Simulation summary

Pb2Si (Imm2) was studied in r2SCAN, where its longest center-to-vertex distance in the Pb coordination polyhedron equals 2.997 Å.
Mn3SeO6 (R3) (on the lattice of Mn3WO6) was studied in PBE, where its magnetization M equals 0.7 μB per atom.
Within GW (G0W0 from PBE), SnGeSeTe (Pm) (at 1 GPa) is found to have a theoretical lowest direct band-gap energy E_dir of 0.741 eV.
barium nitridoborate (Ba3B2N4) (P212121) (+2.4% biaxial strain in the (001) plane) was studied in PBEsol (remark: doubtful), where its me* equals 2.51 m_e.
Within PBE, monoclinic tungsten trioxide (P21/c) (+3% biaxial strain in the (001) plane) is found to have an a of 7.974 Å, a lattice constant b of 7.779 Å, a c-axis lattice parameter of 7.536 Å, a mass density of 6.588 g/cm^3, a mean nearest-neighbour distance of 1.819 Å and a shortest O–neighbor distance in the first coordination shell of 1.781 Å. In experiments on WO3 (monoclinic, P21/c), a = 7.297, b = 7.528, c = 7.68 Å (powder, P21/n setting, XRD Rietveld refinement, on the paper's own axes). In experiments on unstrained WO3 (P21/c), the density is 7.29 g/cm³ (298 K).
Within PBEsol, V3In3As8 (Pm) is found to have a theoretical band-gap energy of 0.0 eV.
Within PBE, Co10Sr4KAs10 (I4/m) is found to have a magnetization M of 0.2 μB per atom.
FeNa4O3 (Cc) (+2% uniaxial strain along [001]) was studied in r2SCAN, where its longest center-to-vertex distance in the Fe coordination polyhedron equals 1.881 Å and its mean transverse normal strain equals -0.414 %.
Within PBEsol, AlGaInAs3 (Cm) is found to have a bulk modulus B of 65 GPa.
PbMg2Ba (P4/mmm) was studied in LAK, where its electronic density of states near the Fermi level (within about 0.2 eV) equals 0.562 states/eV per atom and its average electron speed at the Fermi level equals 5.645 10⁵ m/s.
Within r2SCAN, ordered Mg0.375Zn0.625Te (Pm) is found to have a theoretical lowest direct band-gap energy E_dir of 2.069 eV.
Pt3VBSi3 (P63/m) was studied in PBE, where its highest spin moment of any atom equals 1.300 Bohr magnetons.
BiPb2PS6 (C2/m) was studied in RPBE, where its formation enthalpy equals -0.2 eV/atom.
SbPbO2 (P63/mmc) was studied in PBE, where its mass density equals 7.679 g/cm^3, its mean nearest-neighbour distance equals 2.203 Å, its a equals 3.572 Å, its c-axis lattice parameter equals 14.12 Å and its mean bond length between the Sb site and its 2 nearest neighbours equals 2.101 Å.
A sheet of ZrTe2 (+6% biaxial strain in its plane) was studied in PBEsol, where its VBM depth below vacuum equals 5.0 eV.
ordered SnSe1.25S0.75 (Cm) (+1.5% uniaxial strain along [001]) was studied in PBE+D3(BJ), where its lowest zone-center optical phonon frequency (negative if imaginary) equals 58.69 1/cm.